compound & symmetry & system & observed & functional & remark & result \\
\hline
ZrCs₂Cl₆ & #164 & +1.5% [11̄00] uniaxial strain, lateral dimensions fixed & ZrCs2Cl6 (Fm-3m): optical gap = 4.77 eV (nanostructure, UV-visible absorption onset) & r2SCAN & - & calculated electronic band gap 4.06 eV \\
CrNi & #51 & - & - & SevenNet-l3i5 (machine-learned potential) & without LO-TO splitting & highest Γ-point phonon frequency 341 cm-1 \\
ZrPtGeSi & Pmn21 & - & - & PET-OMat-S (machine-learned potential) & without LO-TO splitting & highest Γ-point phonon frequency 340 cm-1 \\
SnRu & #221 & - & - & PBEsol & - & Hill shear modulus 68.08 GPa; VRH-averaged elastic modulus E 182.7 GPa; C11 319.5 GPa; C12 129.7 GPa; C44 54.36 GPa; Voigt-Reuss-Hill Poisson ratio ν_VRH 0.342 \\